DFT results

DFT (r2SCAN) run on c-Zr3N4 (I-43d), Sr_Zr, sublattice concentration 1/12 finished: theoretical maximum gap around the Fermi energy = 1.156 eV, theoretical highest occupied to lowest unoccupied eigenvalue gap = 0.000 eV; vs experiment: undoped Zr3N4 (cubic (c-Zr3N4), I-43d): band gap = 1.6 eV
r2SCAN+rVV10 run on BaLa2RuO6 (R-3) finished: theoretical maximum gap around the Fermi energy = 1.172 eV, theoretical highest occupied to lowest unoccupied eigenvalue gap = 0.675 eV
SCAN run on SnGe5Se3Te3 (Cm) finished: theoretical maximum gap around the Fermi energy = 0.461 eV, theoretical highest occupied to lowest unoccupied eigenvalue gap = 0.461 eV
DFT (r2SCAN) run on GaAl6N7 (Imm2), Si_Al (site 3 of 3), doped with 16.7% silicon finished: theoretical maximum gap around the Fermi energy = 3.321 eV, theoretical highest occupied to lowest unoccupied eigenvalue gap = 0.000 eV
DFT (r2SCAN) run on InGa5Sb6 (P-4m2), Al substituting for Ga (site 3 of 3), 1 in 10 finished: theoretical maximum gap around the Fermi energy = 0.357 eV, theoretical highest occupied to lowest unoccupied eigenvalue gap = 0.357 eV
hybrid DFT (HSE06) run on gamma-Ge3N4 (Fd-3m), Cl substituting for N, 6.25% Cl (remark: doubtful) finished: theoretical maximum gap around the Fermi energy = 0.716 eV
SCAN+rVV10 run on Mg3InAlO6 (R3m) finished: theoretical maximum gap around the Fermi energy = 3.232 eV, theoretical highest occupied to lowest unoccupied eigenvalue gap = 3.232 eV
DD-r2SCANH run on AuAlS2 (R-3m), neutral Ar interstitial, 64-atom cell finished: theoretical maximum gap around the Fermi energy = 2.636 eV, theoretical highest occupied to lowest unoccupied eigenvalue gap = 2.636 eV
DD-r2SCANH run on orthorhombic perovskite BaTiO3, S_O (next to 2 Ti), sublattice concentration 1/24 finished: theoretical maximum gap around the Fermi energy = 4.006 eV, theoretical highest occupied to lowest unoccupied eigenvalue gap = 4.006 eV; vs experiment: BaTiO3 (P4mm): band gap = 3.2 eV (undoped)
hybrid DFT (HSE06) run on Sc2S3 (R-3) finished: theoretical maximum gap around the Fermi energy = 2.462 eV, theoretical highest occupied to lowest unoccupied eigenvalue gap = 2.462 eV; vs experiment: Sc2S3 (Fddd): band gap = 2.8 eV
DFT (PBEsol) run on MgCdZnSe3 (Cm), Se_Mg[0], 36-atom host supercell finished: theoretical maximum gap around the Fermi energy = 1.027 eV, theoretical highest occupied to lowest unoccupied eigenvalue gap = 1.027 eV
SCAN+rVV10 run on Zn2Ta4SO11 (Pm) finished: theoretical maximum gap around the Fermi energy = 2.658 eV, theoretical highest occupied to lowest unoccupied eigenvalue gap = 2.658 eV
hybrid DFT (HSE06) run on Ba2PdSe (R-3m), V_Pd[0], 28-atom host supercell (remark: doubtful: the moment doesn't fit the electron count, so bands are partly filled on this k-mesh) finished: theoretical maximum gap around the Fermi energy = 0.481 eV, theoretical highest occupied to lowest unoccupied eigenvalue gap = 0.000 eV, total magnetic moment per cell = 1 Bohr magnetons, largest local magnetic moment (spin contribution) = 0.013 Bohr magnetons
hybrid DFT (HSE06) run on ordered Hg0.2Zn0.8S0.4Te0.6 (Cm), V_S[0] (next to 4 Zn), 30-atom host supercell finished: theoretical maximum gap around the Fermi energy = 1.595 eV, theoretical highest occupied to lowest unoccupied eigenvalue gap = 1.595 eV
hybrid DFT (HSE06) run on ordered Mg0.125Cd0.875S0.125Se0.875 (P3m1), Al_Cd (site 6 of 7), sublattice concentration 1/21 (remark: doubtful: the k-mesh, or the interpolation on it, may be too coarse) finished: theoretical maximum gap around the Fermi energy = 1.271 eV
hybrid DFT (HSE06) run on Ba2BiNbO6 (C2/m), Sb substituting for Bi, 1 in 4 finished: theoretical maximum gap around the Fermi energy = 3.282 eV, theoretical highest occupied to lowest unoccupied eigenvalue gap = 3.282 eV; vs experiment: Ba2BiNbO6 (double perovskite, R-3): band gap = 2.8 eV (film, 300 K, UV-vis-NIR absorption)
optB88-vdW run on Sr2CdAs2 (Cmc2_1), Te_As (6-fold site), sublattice concentration 1/12 finished: theoretical maximum gap around the Fermi energy = 0.540 eV, theoretical highest occupied to lowest unoccupied eigenvalue gap = 0.000 eV
hybrid DFT (HSE06) run on SrZrGe2O7 (C2), Ga_Ge, sublattice concentration 1/6 finished: theoretical maximum gap around the Fermi energy = 3.651 eV, theoretical highest occupied to lowest unoccupied eigenvalue gap = 2.123 eV, total magnetic moment per cell = 1 Bohr magnetons, largest local magnetic moment (spin contribution) = 0.789 Bohr magnetons
DFT (PBEsol) run on Ca6ZrSe8 (Fm-3m), H_i[0], 30-atom host supercell finished: theoretical maximum gap around the Fermi energy = 1.647 eV, theoretical highest occupied to lowest unoccupied eigenvalue gap = 0.000 eV
HISS run on ZnTiNb2O8 (P2) finished: theoretical maximum gap around the Fermi energy = 5.055 eV, theoretical highest occupied to lowest unoccupied eigenvalue gap = 5.055 eV
r2SCANh run on ordered Mg0.5Cd0.5In2O4 (R3m) finished: theoretical maximum gap around the Fermi energy = 1.963 eV, theoretical highest occupied to lowest unoccupied eigenvalue gap = 1.963 eV
DFT (PBEsol) run on Li4TeO5 (P-1), Pb_Li (site 2 of 5), sublattice concentration 1/16 finished: theoretical maximum gap around the Fermi energy = 1.760 eV, theoretical highest occupied to lowest unoccupied eigenvalue gap = 0.000 eV
hybrid DFT (HSE06) run on RbSbS2 (P-1), Pb_Sb (site 2 of 2), doped with 12.5% lead finished: theoretical maximum gap around the Fermi energy = 1.426 eV, theoretical highest occupied to lowest unoccupied eigenvalue gap = 1.046 eV, total magnetic moment per cell = 1 Bohr magnetons, largest local magnetic moment (spin contribution) = 0.212 Bohr magnetons
hybrid DFT (HSE06) run on BeHgGeSe4 (I-4), Si_Ge, sublattice concentration 1/5 finished: theoretical maximum gap around the Fermi energy = 1.822 eV, theoretical highest occupied to lowest unoccupied eigenvalue gap = 1.822 eV